{"formula": "MnNiP2", "sg": "Pmn21", "xc": "r²SCAN", "calculated energy gap [eV]": 0.00}
{"formula": "rubidium hexafluorotungstate(V)", "sg": "P-1", "xc": "r²SCAN+U", "elastic stiffness C44 [GPa]": 13.1, "elastic stiffness C55 [GPa]": 12.2, "elastic stiffness C66 [GPa]": 12.0, "elastic stiffness C14 [GPa]": 2.0, "elastic stiffness C15 [GPa]": -3.9, "elastic stiffness C16 [GPa]": -3.6}
{"formula": "Pm3AuO6", "sg": "P-1", "xc": "r²SCAN", "average Bader charge of Pm [e]": 2.19, "average Bader charge of Au [e]": 1.09, "average Bader charge of O [e]": -1.28}
{"formula": "C12H14N2O3", "sg": "P-1", "xc": "r²SCAN+rVV10", "elastic stiffness C11 [GPa]": 18.8, "elastic stiffness C12 [GPa]": 13.3, "elastic stiffness C13 [GPa]": 12.7, "elastic stiffness C22 [GPa]": 27.7, "elastic stiffness C23 [GPa]": 7.6, "elastic stiffness C33 [GPa]": 19.1}
{"formula": "B1 magnesium selenide", "measured": "density 4.21 g/cm³ (rock salt), bulk modulus 62.8 GPa (powder, energy-dispersive X-ray diffraction under pressure)", "xc": "r²SCAN", "modulus of elasticity in shear [GPa]": 46.5, "elastic modulus (E) [GPa]": 113, "Poisson ratio": 0.22, "mass per unit volume [g/cm3]": 4.18, "bulk modulus under hydrostatic loading [GPa]": 66.2, "universal anisotropy index A^U": 0.01}
{"formula": "Nd2Hf2O5S2", "sg": "I4/mmm", "xc": "r²SCAN", "E_form [eV per atom]": -3.40}
{"formula": "LiCrP2O7", "sg": "P21", "xc": "r²SCAN+U", "hole effective mass at 2° from the a axis [m_e]": 3.0, "b-axis hole effective mass [m_e]": 7.5, "hole mass 2° off the ab-plane normal [m_e]": 27}
{"formula": "Mg2Cu", "sg": "Fddd", "xc": "r²SCAN", "ratio of absorption cross-section to particle volume for a small sphere suspended in water at wavelengths of 400 to 700 nm [μm²/μm³]": 10, "ratio of absorption cross-section to particle volume for a small sphere suspended in water at wavelengths of 700 to 1350 nm [μm²/μm³]": 1.7}
{"formula": "LaNiPdGa2", "sg": "P4/nmm", "xc": "r²SCAN", "number of electrons in occupied 5d states per La atom": 2.1, "normalized first moment of the occupied La 5d projected density of states about EF [eV]": -2.52, "number of electrons in occupied 4f states per La atom": 0.2, "normalized first moment of the occupied La 4f projected density of states about EF [eV]": -1.71, "number of electrons in occupied 3d states per Ni atom": 8.9, "normalized first moment of the occupied Ni 3d projected density of states about EF [eV]": -1.80}
{"formula": "Rb2SrPuO6", "sg": "Fm-3m", "xc": "r²SCAN shifted to the HSE06 gap", "absorption coefficient at 589 nm from direct transitions [per μm]": 0.00, "theoretical maximum power conversion efficiency of a 0.5 μm thick solar cell from direct absorption [%]": 2.4}
{"formula": "Mg4CuZn", "sg": "I422", "xc": "r²SCAN", "(ρλ)_max (worst transport axis) [×10⁻¹⁶ Ω m²]": 13.0}
{"formula": "Sc6Ag5Sn", "sg": "Immm", "xc": "r²SCAN", "calculated band gap including spin-orbit coupling [eV]": 0.00}